Q: What does PET-OMat-S (machine-learned potential) give for Pt10In2AsP (space group Pmmm)?
A: The mean atomic volume is 16.5 Å³/atom.

Task: estimate the GGA-PBEsol result for TiNbO$_{4}$ (space group I$\bar{4}$m2).
Answer: mean atomic volume 12.1 Å³/atom

Q: What does GGA-PBEsol give for YNiPt4 (space group Cmmm)?
A: The mean atomic volume is 16.7 Å³/atom.

Task: estimate the PET-OMAD-S (machine-learned potential) result for 2H-Ge.
Answer: mean atomic volume 22.8 Å³/atom
Measurements on Ge (Fd-3m) find a volume of 22.64 Å³/atom (298 K, diffraction).

Task: estimate the PET-OMat-S (machine-learned potential) result for chalcopyrite-type ZnSnSb$_{2}$.
Answer: mean atomic volume 32.8 Å³/atom

Q: What does DFT-LDA give for ordered In$_{0.4}$Al$_{0.2}$Ga$_{0.4}$As (space group P1)?
A: The mean atomic volume is 24.5 Å³/atom.

Q: What does rev-vdW-DF2 give for Cr$_{2}$Se$_{2}$Te (space group R3m)?
A: The mean atomic volume is 21.3 Å³/atom.

Q: What does GGA-PBEsol give for GeSn$_{2}$N$_{4}$ (space group I$\bar{4}$2d)?
A: The mean atomic volume is 12.8 Å³/atom.

Task: estimate the PBE+D3(BJ) result for ordered W$_{0.5}$Mo$_{0.5}$SSe (space group Pm).
Answer: mean atomic volume 18.6 Å³/atom

Q: What does PET-OMat-S (machine-learned potential) give for ordered In$_{0.5}$Al$_{0.5}$Sb (space group P3m1)?
A: The mean atomic volume is 33.3 Å³/atom.

Task: estimate the r²SCAN result for InAl2As3 (space group P3m1).
Answer: mean atomic volume 24.6 Å³/atom

Q: What does GGA-PBE give for Cu3TaSe4 (space group P-43m)?
A: The mean atomic volume is 23.7 Å³/atom.

Task: estimate the GGA-PBE result for perovskite RbMnF3 (space group Pm-3m) (remark: not the ground state).
Answer: mean atomic volume 15.9 Å³/atom

Q: What does r²SCAN give for In$_{2}$AlPAs$_{2}$ (space group Cm)?
A: The mean atomic volume is 25.5 Å³/atom.

Task: estimate the PET-OMAD-S (machine-learned potential) result for ordered PtGe$_{0.5}$Si$_{0.5}$ (space group Pmn2$_{1}$).
Answer: mean atomic volume 15.5 Å³/atom

Task: estimate the PET-OMat-S (machine-learned potential) result for MnCoFe$_{5}$Ni (space group P4/mmm).
Answer: mean atomic volume 11.3 Å³/atom